First-principles data

Li8TeSe3O16 (P2) | HSE06 | volume 9.9 Å³ per atom
CoPd$_{5}$ (R32) | PBEsol | volume 14.1 Å³ per atom
CdMg$_{7}$S$_{6}$Se$_{2}$ (P3m1), biaxially strained by +3% in the (0001) plane | SevenNet-0 (machine-learned potential) | volume 25.4 Å³ per atom
Hf$_{4}$SnS$_{10}$ (C2/m) | PET-OMAD-S+D3(BJ) (machine-learned potential) | volume 20.5 Å³ per atom
RhSnTe (P21/c) | PET-OMat-S (machine-learned potential) | volume 23.1 Å³ per atom
C$_{3}$H$_{6}$CrN$_{2}$O$_{6}$ (P2$_{1}$/m), at 0.5 GPa | LDA | volume 9.1 Å³ per atom
Hf2InN (R-3m), +2% uniaxial strain along [11-20] | PBEsol | volume 16.5 Å³ per atom
SrMg$_{2}$Au$_{2}$Sn$_{2}$ (R$\bar{3}$m) | PBEsol | volume 23.2 Å³ per atom
Cd$_{3}$Al$_{2}$P$_{4}$ (C2/c) | PBEsol | volume 21.5 Å³ per atom
CuGaSnSe4 (I-4), +1% biaxial strain in the (001) plane | PET-OMat-S (machine-learned potential) | volume 26.2 Å³ per atom
BeCdSiO$_{4}$ (I$\bar{4}$) | TM | volume 11.3 Å³ per atom
NbRu2Al (P4/mmm), P4/mmm order with 67% unlike pairs | r2SCAN | volume 14.5 Å³ per atom [observed: NbRu2Al (Fm-3m): volume 14.43 Å³/atom (diffraction)]
MnFe$_{2}$Pt$_{9}$ (P4/mmm) | HSE06 (remark: not the ground state) | volume 14.8 Å³ per atom
InGaB$_{2}$As$_{4}$ (P1), biaxially strained by +1.5% in the (001) plane | SevenNet-0+D3(BJ) (machine-learned potential) | volume 18.4 Å³ per atom
hcp rhodium metal (P6$_{3}$/mmc) | PBEsol | volume 13.6 Å³ per atom [observed: Rh (Fm-3m): volume 13.75 Å³/atom (diffraction)]
C$_{8}$H$_{6}$Cl$_{2}$N$_{2}$ (Pca2$_{1}$) | rVV10 | volume 11.0 Å³ per atom [observed: volume 11.31 Å³/atom (293 K, diffraction)]